First-principles data

PBE+D3(BJ) predicts that Cl substituting for Se (site 3 of 4) in TiSnSe4 in P3m1 (1 in 16) (remark: doubtful: the moment doesn't fit the electron count, so bands are partly filled on this k-mesh) has a theoretical HOMO-LUMO energy gap ΔE$_{HL}$ of 0.000 eV.

hybrid DFT (HSE06) gives the (110) surface of AlSb in F-43m (8.8 Å film) a theoretical minimum direct band gap of 1.940 eV. Measurements on bulk AlSb (F-43m) find a smallest direct gap of 2.22 eV (300 K, optical).

revPBE predicts that a 2D form of Ga$_3$Te$_2$S has a theoretical electronic band gap of 1.8 eV.

DFT (PBEsol) predicts that a (010) slab of TiNb$_2$CN$_2$ in Imm2 (4.3 Å thin film) has a surface energy per unit area of 1.7 J m-2.

DFT (r2SCAN) predicts that face-centered cubic Pd has a volume of 15 Å³/atom. In experiments on it, the volume is 14.75 Å³/atom (diffraction).

optB86b-vdW gives a v$_\text{O}$ (q = 0) center (site 2 of 2) in ScAl$_3$O$_6$ in R3 (40-site supercell, all Δμ = 0 relative to the elemental phases) (remark: doubtful: it includes the strain energy of another functional's geometry) a defect formation energy of 7.1 eV.

PET-MAD-S 1.6 (machine-learned potential) gives a v$_\text{Na}$ (q = 0) center in NaAgSe in P4/nmm (24-site supercell, all Δμ = 0 relative to the elemental phases) a defect formation energy of 2.4 eV.

DFT (LDA) predicts that ordered NbMo$_{0.5}$W$_{1.5}$ in P3m1 has a volume of 16 Å³/atom.

DFT (PBE) gives ordered MgSn$_{0.5}$Si$_{0.5}$N$_2$ in I-4 an E$_{form}$ of -0.7 eV atom⁻¹.

DFT (PBE) gives Pb substituting for Li (site 2 of 2) in Li2CdSiGe2 in R3m (1 in 8) a substitutional energy of 1.8 eV.

DFT (r2SCAN) gives a Cl$_\text{Te}$ center (site 2 of 3) in Hf$_3$SSe$_2$Te$_3$ in P3m1 (doped with 16.7% chlorine) an electronic density of states near the Fermi level (within about 0.4 eV) of 0.274 states/eV per atom.

DFT (PBE) gives PtCuSn$_2$ in Pnnm an a of 5.311 Å, a cell parameter along the b axis of 7.098 Å, a lattice constant c of 4.247 Å, a density of 10.29 g/cm³, an average nearest-neighbour interatomic distance of 2.686 Å and a smallest interatomic separation of 2.656 Å.

hybrid DFT (HSE06) gives KPt$_2$Se$_3$ in R-3m a theoretical widest band gap in the vicinity of the Fermi level of 1.629 eV and a theoretical HOMO-LUMO energy gap ΔE$_{HL}$ of 1.629 eV.

DFT (PBEsol) gives a neutral Se vacancy in zinc-blende ZnSe in F-43m (32-atom cell) an average displacement of first-nearest-neighbor atoms away from the defect site of -0.387 Å and a maximum atomic displacement in the host lattice of 0.387 Å.

PET-OMat-S (machine-learned potential) predicts that a (11-20) slab of CuPt-type GaAs$_{0.5}$Sb$_{0.5}$ (4.2 Å thin film) has a surface energy per unit area of 0.4 J m-2.

PBE+D3 gives the (110) surface of chalcopyrite CuInS2 in I-42d (9.9 Å film) an electron affinity (EA) of 4.5 eV. When CuInS2 (chalcopyrite, I-42d) is measured, the electron affinity is 4.04 eV.

PET-MAD-S 1.6 (machine-learned potential) predicts that a neutral Si vacancy in Si3Ge5 in P-43m (32-atom cell, Ge-rich) has a defect formation energy of 2.8 eV.

PET-MAD-S 1.6+D3(BJ) (machine-learned potential) gives CsRbSnCl$_6$ in F-43m a G$_{VRH}$ of 8.67 GPa, a Hill-averaged Young's modulus of 21.76 GPa, a highest Γ-point phonon frequency of the simulation cell of 301.6 cm⁻¹, an energy of mixing ΔE$_{mix}$ (reference states: Rb$_2$SnCl$_6$ and Cs$_2$SnCl$_6$, both in space group Fm-3m) of 2.772 meV/atom, an isotropic Poisson ratio (VRH) of 0.255 and a polycrystalline longitudinal sound velocity of 2.760 km/s.

PBE+D3(BJ) predicts that NbW3S4Se4 in P3m1 has an E$_{form}$ of -0.8 eV atom⁻¹.

DFT (PBEsol) predicts that a P$_\text{S}$ center in ordered Ge$_{0.5}$Si$_{0.5}$S$_2$ in I-4 (substituted fraction x = 1/20) has an a of 5.493 Å, a lattice constant c of 8.919 Å, a ⟨d⟩ from the doped site to its 2 NNs of 2.287 Å and a change in average atomic volume of -0.660 %.

MACE-MPA-0 (machine-learned potential) predicts that ZrSnGeSiO8 in I-4 has a C44 of 35.39 GPa, a highest Γ-point phonon frequency of the simulation cell of 815.8 cm⁻¹ and an energy of mixing ΔE$_{mix}$ (reference states: Zr$_2$GeSiO$_8$ and Sn$_2$GeSiO$_8$, both in space group I-4) of 7.517 meV/atom.

DFT (PBEsol) gives the (100) surface of LiNiO2 in C2/m (9.5 Å film) a largest on-site spin moment of 0.709 Bohr magnetons.

DFT (PBEsol) predicts that the (11-20) surface of InYAl2N4 in P3m1 (8.5 Å film) has an E$_{vac}$ − E$_{VBM}$ of 4.4 eV.

PW91 gives a Ta$_\text{W}$ center (site 2 of 2) in ordered Mg$_{0.5}$Zn$_{0.5}$WO$_4$ in P2 (substituted fraction x = 1/4) a total magnetization of the cell of 1 Bohr magnetons and a largest on-site spin moment of 0.143 Bohr magnetons.